First-principles data

Q: What does HSE06 give for CsO4I (space group #141) (remark: doubtful: two programs disagree under PBEsol)?
A: The c is 14.83 Å.

Task: estimate the r2SCAN result for chalcopyrite ZnSiP2 (space group #122) (biaxially strained by +1% in the (100) plane).
Answer: c 10.56 Å, theoretical density 3.382 g/cm^3, mean NN distance 2.288 Å, min. Si–1NN distance 2.260 Å, distance from Si to its farthest first-shell neighbor 2.262 Å and (100) out-of-plane strain -0.868 %
In experiments on unstrained ZnSiP2 (I-42d), a = 5.4, c = 10.44 Å and the density is 3.39 g/cm³ (X-ray).

Task: estimate the r2SCAN+D3(BJ) result for TeS2 (space group #5) (biaxially strained by +1.2% in the (100) plane).
Answer: c 4.962 Å, theoretical density 3.899 g/cm^3, mean NN distance 2.203 Å, min. S–1NN distance 2.072 Å, distance from S to its farthest first-shell neighbor 2.072 Å and (100) out-of-plane strain -1.820 %

Task: estimate the r2SCAN result for GaAlN2 (space group #156) (biaxially strained by +1.2% in the (10-10) plane).
Answer: c 5.158 Å, theoretical density 4.664 g/cm^3, mean NN distance 1.915 Å, min. Ga–1NN distance 1.941 Å, distance from Ga to its farthest first-shell neighbor 1.981 Å and (10-10) out-of-plane strain -0.714 %

Q: What does r2SCAN give for Cs2PbBr2At2 (space group I4/mmm) (at 1.5 GPa) (remark: doubtful: two programs disagree under PBEsol)?
A: The c is 18.88 Å.

Task: estimate the HSE06 result for RbAu3Si (space group #160) (biaxially strained by +1% in the (11-20) plane).
Answer: c 8.832 Å, theoretical density 9.761 g/cm^3, mean NN distance 2.643 Å, min. Si–1NN distance 2.446 Å, distance from Si to its farthest first-shell neighbor 2.653 Å and (11-20) out-of-plane strain -0.844 %

Q: What does r2SCAN give for Ru3Pt2Ni (space group P4/mmm) (+0.75% biaxial strain in the (100) plane)?
A: The c is 11.38 Å, the theoretical density is 15.19 g/cm^3, the mean NN distance is 2.609 Å, the min. Pt–1NN distance is 2.670 Å, the distance from Pt to its farthest first-shell neighbor is 2.766 Å and the (100) out-of-plane strain is -0.599 %.

Q: What does r2SCAN+D3(BJ) give for CSe (space group Pnma) (at 1.5 GPa) (remark: doubtful)?
A: The c is 3.862 Å.

Task: estimate the r2SCAN result for LiZnPO4 (space group #82) (+1% uniaxial deformation along [100]).
Answer: c 7.367 Å, theoretical density 3.355 g/cm^3, mean NN distance 1.667 Å, min. Li–1NN distance 1.989 Å, distance from Li to its farthest first-shell neighbor 1.993 Å and average Poisson strain -0.329 %

Q: What does HSE06 give for Pb4SSe2Te (space group #160) (biaxially strained by -1.5% in the (11-20) plane)?
A: The c is 42.36 Å, the theoretical density is 8.124 g/cm^3, the mean NN distance is 3.024 Å, the min. S–1NN distance is 2.952 Å, the distance from S to its farthest first-shell neighbor is 3.016 Å and the (11-20) out-of-plane strain is 1.116 %.

Q: What does r2SCAN give for CdIn2SnO6 (space group #146) (+3% uniaxial deformation along [1-100])?
A: The c is 14.52 Å, the theoretical density is 7.139 g/cm^3, the mean NN distance is 2.102 Å, the min. Cd–1NN distance is 2.202 Å, the distance from Cd to its farthest first-shell neighbor is 2.564 Å and the average Poisson strain is -1.058 %.

Task: estimate the r2SCAN result for Rb2PdF5 (space group #123) (biaxially strained by -2.4% in the (100) plane).
Answer: c 4.119 Å, theoretical density 4.153 g/cm^3, mean NN distance 2.225 Å, min. Rb–1NN distance 2.948 Å, distance from Rb to its farthest first-shell neighbor 3.062 Å and (100) out-of-plane strain 1.281 %

Q: What does r2SCAN give for AlBAs2 (space group P-4m2) (-2% biaxial strain in the (100) plane)?
A: The c is 10.55 Å, the theoretical density is 4.449 g/cm^3, the mean NN distance is 2.216 Å, the min. As–1NN distance is 2.121 Å, the distance from As to its farthest first-shell neighbor is 2.385 Å and the (100) out-of-plane strain is 1.043 %.

Q: What does PBEsol give for Na2HgO2 (space group #139) (-0.5% uniaxial deformation along [100])?
A: The c is 13.36 Å, the theoretical density is 6.017 g/cm^3, the mean NN distance is 2.128 Å, the min. Na–1NN distance is 2.336 Å, the distance from Na to its farthest first-shell neighbor is 2.427 Å and the average Poisson strain is 0.081 %.
Measurements on unstrained Na2HgO2 (I4/mmm) find a = 3.42, c = 13.32 Å (diffraction).

Task: estimate the r2SCAN result for Ca2AuCuP2 (space group #187) (biaxially strained by +0.5% in the (10-10) plane).
Answer: c 7.959 Å, theoretical density 5.620 g/cm^3, mean NN distance 2.624 Å, min. P–1NN distance 2.390 Å, distance from P to its farthest first-shell neighbor 2.403 Å and (10-10) out-of-plane strain -0.301 %

Q: What does r2SCAN give for Cs4TlCl5 (space group #79) (-1.2% uniaxial deformation along [100])?
A: The c is 6.965 Å, the theoretical density is 3.713 g/cm^3, the mean NN distance is 3.280 Å, the min. Tl–1NN distance is 2.979 Å, the distance from Tl to its farthest first-shell neighbor is 3.289 Å and the average Poisson strain is 0.345 %.

Q: What does r2SCAN give for KLuSe2 (space group #164) (biaxially strained by -1% in the (10-10) plane)?
A: The c is 7.729 Å, the theoretical density is 5.552 g/cm^3, the mean NN distance is 2.938 Å, the min. K–1NN distance is 3.293 Å, the distance from K to its farthest first-shell neighbor is 3.295 Å and the (10-10) out-of-plane strain is 0.556 %.

Task: estimate the r2SCAN result for LaGa6Pd (space group #123) (remark: doubtful: two programs disagree under PBEsol).
Answer: c 7.873 Å
When it is measured, a = 4.376, c = 7.923 Å (single crystal, single-crystal X-ray diffraction).

Q: What does r2SCAN give for TiSi4TaC6 (space group #156) (biaxially strained by +2.4% in the (10-10) plane)?
A: The c is 16.26 Å, the theoretical density is 4.821 g/cm^3, the mean NN distance is 1.933 Å, the min. C–1NN distance is 1.896 Å, the distance from C to its farthest first-shell neighbor is 2.189 Å and the (10-10) out-of-plane strain is -1.123 %.

Task: estimate the r2SCAN result for Al2InP3 (space group #182) (biaxially strained by -3.6% in the (10-10) plane).
Answer: c 5.806 Å, theoretical density 4.219 g/cm^3, mean NN distance 2.520 Å, min. Al–1NN distance 2.466 Å, distance from Al to its farthest first-shell neighbor 2.692 Å and (10-10) out-of-plane strain 3.588 %

Q: What does r2SCAN give for MnPbO3 (space group #148) (remark: doubtful: two programs disagree under PBEsol)?
A: The c is 21.91 Å.

Task: estimate the r2SCAN result for β-Si3N4 (-1.5% uniaxial deformation along [11-20]).
Answer: c 2.911 Å, theoretical density 3.223 g/cm^3, mean NN distance 1.726 Å, min. N–1NN distance 1.722 Å, distance from N to its farthest first-shell neighbor 1.738 Å and average Poisson strain 0.407 %
Measurements on unstrained Si3N4 (β (hP14), P63/m) find a = 7.608, c = 2.911 Å. Measurements on unstrained Si3N4 (β, P63/m) find a density of 3.2 g/cm³ (whisker).

Q: What does PBEsol give for D019 Fe3Ga (biaxially strained by -0.8% in the (10-10) plane)?
A: The c is 4.079 Å, the theoretical density is 8.611 g/cm^3, the mean NN distance is 2.457 Å, the min. Fe–1NN distance is 2.425 Å, the distance from Fe to its farthest first-shell neighbor is 2.659 Å and the (10-10) out-of-plane strain is 0.672 %.

Q: What does r2SCAN+D3(BJ) give for O1-NiO2 (space group #164) (remark: doubtful)?
A: The c is 4.393 Å.